Mo2Se3Te [P3m1], +2.4% [11-20] uniaxial strain, lateral dimensions fixed / HSE / theoretical min. direct gap 1.375 eV [experiment: Mo2Se3Te (alloy, P63/mmc): optical gap 1.42 eV (1 layer, photoluminescence peak)]
Hf2WSiO8 [I-4m2] / GGA-PBEsol / average volume per atom 11.7 A^3/atom
ZrC [F-43m], on the lattice of TiC / PET-MAD-S 1.6 (machine-learned potential) / G_Hill 33.64 GPa / VRH-averaged elastic modulus E 97.53 GPa / single-crystal elastic constant C11 348.0 GPa / single-crystal elastic constant C12 310.9 GPa / single-crystal elastic constant C44 50.12 GPa [experiment: unstrained ZrC (Fm-3m): shear modulus 172 GPa (single crystal, 298 K), Young's modulus 402 GPa (before irradiation)]
CdHgTe2 [P3m1], P3m1 ordering, 25% unlike pairs / GGA-PBE / enthalpy of formation -0.30 eV/atom
ZnS [P3m1], (0001) in-plane biaxial strain of -1.2% / Stillinger-Weber (force field) / elastic strain energy 2.092 meV atom⁻¹ / average in-plane stress (σxx + σyy)/2 (tensile > 0) -1.534 GPa
GeSi2O6 [C222], uniaxial [010] strain of +3% / PBE0@PBE / theoretical energy band gap 7.24 eV
BaSrZr2O6 [P4/mmm], (001) in-plane biaxial strain of -1% / GGA-PBEsol / elastic strain energy 3.748 meV atom⁻¹ / average in-plane stress (σxx + σyy)/2 (tensile > 0) -3.956 GPa
Zr5Al2C3 [R-3m] / GGA-PBE / enthalpy of formation -0.78 eV/atom
SnSi3 [R3m], uniaxial [0001] strain of +1.5% / SCAN / elastic strain energy 2.529 meV atom⁻¹ / applied uniaxial stress (σ > 0 for tension) 2.339 GPa
LiBS2 [R3m], pressure: 8 GPa / GGA-PBE / effective mass of electrons 0.44 mₑ
AlGa2N3 [Cc], uniaxial [100] strain of -1.5% / TASK / effective mass of electrons 0.25 mₑ
MgO / GGA-PBEsol / lattice constant a 4.210 Å / mass density 3.588 g/cm^3 / mean nearest-neighbour (NN) spacing 2.105 Å [experiment: a = 4.21 Å (NaCl type, 273 K, regression of lattice parameter data, value at 0 C), density 3.58 g/cm³ (magnesia)]